DFT results

Compound & Space group & System & Method & Remark & Result & experiment \\
\hline
RbKCa$_2$F$_6$ & Fm-3m & - & SevenNet-l3i5 (machine-learned potential) & - & lowest zone-centre optic mode frequency (negative when imaginary) -76.10 cm-1 & - \\
ordered Hf$_{0.5}$Zr$_{0.5}$Cl$_4$ & P2 & - & PBE+D3(BJ) & - & lowest zone-centre optic mode frequency (negative when imaginary) 39.55 cm-1 & - \\
ordered Mg$_{0.5}$Zn$_{0.5}$O & P3m1 & 50% unlike-species pairs, P3m1 ordering & r²SCAN0 & - & theoretical band gap 4.58 eV & Mg0.5Zn0.5O (alloy, P63mc): band gap 4.5 eV (film) \\
Pb4Zn2SeTe5 & Pm & - & PBE0@PBE & - & theoretical band gap 1.60 eV & - \\
In3GaSb4 & R3m & - & PET-OMat-S (machine-learned potential) & - & cell volume per atom 35.0 Å3/atom & - \\
Si$_3$CGe$_2$ & Imm2 & - & GFN1-xTB (tight binding) & - & DOS within ~0.2 eV of E$_F$ 0.053 states/eV per atom & - \\
TiBi$_2$AlO$_6$ & R3 & - & MACE-MPA-0 (machine-learned potential) & - & Voigt–Reuss–Hill shear modulus 42.57 GPa; Hill-averaged Young's modulus 113.6 GPa; C$_{11}$ 210.3 GPa; C$_{12}$ 121.5 GPa; C$_{13}$ 63.24 GPa; C$_{33}$ 148.2 GPa & - \\
Nb$_3$Ru$_6$Co$_2$Ni & Pmm2 & - & PET-OMat-S (machine-learned potential) & - & cell volume per atom 14.0 Å3/atom & - \\
ilmenite-type ZnSnO3 & R-3 & +1.5% biaxial strain in the (0001) plane, other dimensions held & PBEsol & - & strain energy 6.460 meV per atom; mean biaxial stress (tension positive) 6.224 GPa & - \\
thallium bismuth selenide & R-3m & biaxial ε$_∥$ = +2.4%, (0001) plane & PET-OMAD-S (machine-learned potential) & - & strain energy 4.926 meV per atom; mean biaxial stress (tension positive) 1.126 GPa & - \\
CuBiS$_2$ & Pnma & - & PBE+D3(BJ) & - & theoretical band gap 0.52 eV & band gap 1.65 eV \\
SnGe & Imm2 & -1% biaxial strain in the (010) plane & r2SCAN & - & maximum first-shell bond length around germanium 2.648 Å; lattice strain perpendicular to the (010) planes 0.690 % & - \\
NdGa$_3$ & Pm-3m & - & r²SCAN+rVV10 & - & DOS within ~0.4 eV of E$_F$ 0.690 states/eV per atom; maximum local spin moment 3.069 μB & - \\
ordered Hg$_{0.5}$Mg$_{0.5}$Se & P3m1 & - & PET-OMat-S (machine-learned potential) & - & heat of formation -0.71 eV/atom & - \\
rutile-type ZrO2 & P42/mnm & - & rVV10 & doubtful: it includes the strain energy of another functional's geometry & heat of formation -3.63 eV/atom & ZrO2 (phase not stated): formation enthalpy -1100.6 kJ/mol (298 K) \\
ordered PbSe$_{0.5}$Te$_{0.5}$ & R-3m & - & r2SCAN & - & theoretical minimum direct band gap 0.782 eV & PbSe0.5Te0.5 (alloy, Fm-3m): band gap 0.3 eV (300 K, optical gap) \\
CdPbS$_2$ & P3m1 & - & PBE & without LO-TO splitting & highest Γ-point phonon frequency 264 cm-1 & - \\
Ag2HgGe & F-43m & - & revTPSS & - & DOS within ~0.2 eV of E$_F$ 0.425 states/eV per atom; average v$_F$ 8.339 10⁵ m/s & - \\
Ge2ZrO6 & Immm & - & r2SCAN & - & heat of formation -1.92 eV/atom & - \\
IrAgCdSn & P21 & -0.8% biaxial strain in the (100) plane & PBE & - & cell volume per atom 19.1 Å3/atom & - \\
ordered PbS$_{0.5}$Se$_{0.5}$ & P4mm & - & PBEsol & doubtful: it includes the strain energy of another functional's geometry & heat of formation -0.57 eV/atom & - \\
CdSnHg$_2$Se$_4$ & Pmmm & - & r2SCAN & doubtful: the k-mesh, or the interpolation on it, may be too coarse & DOS within ~0.2 eV of E$_F$ 0.177 states/eV per atom & - \\
PtCo3Ge2Si2 & Pm & - & r2SCAN & - & d$_{min}$(Co–first shell) 2.231 Å; maximum first-shell bond length around cobalt 2.922 Å & - \\
Au4C2Ge & R3m & - & rev-vdW-DF2 & - & cell volume per atom 16.0 Å3/atom & - \\
MnZnAl$_4$Te$_8$ & C2 & biaxial ε$_∥$ = -1%, (001) plane & PBEsol & - & cell volume per atom 29.7 Å3/atom & - \\
Pt$_2$Ni$_2$GeSi$_3$ & Pm & - & LDA & - & DOS within ~0.2 eV of E$_F$ 0.275 states/eV per atom & - \\
Li$_4$SbFe$_3$O$_8$ & C2/m & - & PBE+U & - & maximum local spin moment 4.270 μB & - \\
Ga$_5$N$_4$Sb & I-4m2 & - & GFN1-xTB (tight binding) & doubtful: it relaxed to a cell whose proportions differ from the given one's by over 8%; without LO-TO splitting & highest Γ-point phonon frequency 489 cm-1 & - \\
ordered Hf$_{0.5}$Zr$_{0.5}$N & Fdd2 & - & rSCAN & - & theoretical band gap 0.00 eV & - \\
MoCrO$_6$ & Pm & - & PBE & - & theoretical minimum direct band gap 2.296 eV & - \\
Ge$_3$C & P3m1 & - & GFN1-xTB (tight binding) & - & bulk modulus 95 GPa & - \\
Sn & Fm-3m & - & TPSS & - & DOS within ~0.2 eV of E$_F$ 0.541 states/eV per atom; average v$_F$ 14.65 10⁵ m/s; total-energy difference E − E_P63/mmc -67.48 meV per atom & - \\